Calculations on Cs2Cu2Br5I (space group Fmm2) with GGA-PBE (remark: doubtful) yield a mean first-shell distance ⟨R⟩ for the Cu site of 2.458 Å.
With GGA-PBEsol, we obtain for BaSrNb2O6 (space group P4/mmm) an atomic volume of 13 A^3/atom.
With GGA-PBEsol, we obtain for BaSrZr2O6 (space group Fm-3m) a calculated minimum direct band gap of 3.193 eV.
Calculations on Ge3SSeTe (space group P3m1) with GGA-PBE yield an atomic volume of 24 A^3/atom.
Calculations on Pb3SiO (space group Pm-3m) (on the lattice of Ba3SiO) with r²SCAN (remark: doubtful) yield an electronic DOS in a window of about ±0.2 eV centered on the Fermi energy of 0.306 states/eV per atom.
Calculations on Al3AsSb2 (space group P3m1) with GGA-PBE yield a lowest Γ-point phonon frequency excluding acoustic modes (imaginary reported as negative) of 47.34 cm⁻¹.
Calculations on ZrHfGeN (space group R3m) (-1.5% uniaxial strain along [0001]) with PET-OMat-S (machine-learned potential) yield a strain-induced change in total energy of 0.922 meV per atom and a uniaxial stress (+ tensile, − compressive) of -1.230 GPa.
Calculations on Sn2GeSi5 (space group Cm) with GFN1-xTB (tight binding) (remark: without LO-TO splitting) yield a highest-frequency Γ mode without LO–TO splitting of 458 cm⁻¹.
With MACE-MPA-0+D3(BJ) (machine-learned potential), we obtain for InB3N3As (space group Pmm2) an atomic volume of 19 A^3/atom.
Calculations on Ba2SrNi2O6 (space group I4/mmm) with PBE+U yield a largest single-site spin moment (m_max) of 1.560 μ_B.
With SevenNet-l3i5 (machine-learned potential), we obtain for Fe4Co3Pd (space group Im-3m) (+3% uniaxial strain along [111]) an atomic volume of 13 A^3/atom.
Calculations on orthorhombic lanthanum yttrium oxide (space group Pnma) (started as Pna21) with r²SCAN yield a crystal density of 6.003 g/cm3, a mean nearest-neighbor separation of 2.276 Å, a unit-cell parameter a of 6.087 Å, a b-axis lattice constant of 8.524 Å, a cell parameter along the c axis of 5.881 Å and a shortest Y–X distance (X any atom) of 2.241 Å. In the lab, it shows a = 5.89, b = 6.086, c = 8.511 Å (orthorhombic perovskite, Pbnm setting, on the paper's own axes).